Computed values

## YNiSb [F-43m], +0.8% biaxial strain in the (001) plane
SCAN results
V/N: 21.0 Å^3/atom
experimental value: unstrained YNiSb (F-43m): volume = 20.96 Å³/atom (diffraction)

## ordered YNi4Si0.5Ge0.5 [Immm, #71], +2% biaxial strain in the (001) plane, other dimensions held
r2SCAN results
D(E) averaged from about 0.4 eV below to about 0.4 eV above E_F: 0.647 states/eV per atom
strain energy: 12.09 meV/atom
average in-plane stress (σ_xx + σ_yy)/2 (tensile > 0): 6.832 GPa

## Nb2CoSb [P21/m, #11]
r2SCAN results
V/N: 17.6 Å^3/atom

## ScZr2In3 [Cmmm, #65], -3.6% biaxial strain in the (010) plane
r2SCAN-L results
calculated electronic band gap: 0.00 eV

## Bi2Te3-type diindium tritelluride [R-3m, #166]
r2SCAN results
D(E) averaged from about 0.2 eV below to about 0.2 eV above E_F: 0.227 states/eV per atom

## Ba2CoAu [R3m, #160]
PBEsol results
D(E) averaged from about 0.2 eV below to about 0.2 eV above E_F: 1.146 states/eV per atom
DOS spin polarization near E_F: -30.22 %
largest local magnetic moment (spin contribution): 0.921 μB

## antifluorite magnesium silicide, +0.8% uniaxial strain along [111]
HSE06@PBE results
calculated min. direct gap: 2.498 eV
experimental value: unstrained Mg2Si (Fm-3m): smallest direct gap = 2.17 eV

## In6O [R-3m, #166]
GAM results
D(E) averaged from about 0.4 eV below to about 0.4 eV above E_F: 0.347 states/eV per atom

## Mn3FePt4 [P4/mmm, #123]
HSE06 results
remark: not the ground state; doubtful: the cell isn't fully relaxed
net magnetic moment μ: 2.26 μ_B/atom

## B7NP6 [I-4m2, #119]
GFN1-xTB (tight binding) results
bulk elastic modulus: 176 GPa

## ReMoSe4 [Cmmm, #65]
PET-OMat-S (machine-learned potential) results
remark: doubtful: it relaxed to a cell whose proportions differ from the given one's by over 8%
lowest zone-centre optic mode frequency (negative when imaginary): 30.58 cm⁻¹

## palladium metaarsenate [P-31m, #162], +1% biaxial strain in the (10-10) plane
PBEsol results
D(E) averaged from about 0.2 eV below to about 0.2 eV above E_F: 0.443 states/eV per atom
strain energy: 1.439 meV/atom
average in-plane stress (σ_xx + σ_yy)/2 (tensile > 0): 2.313 GPa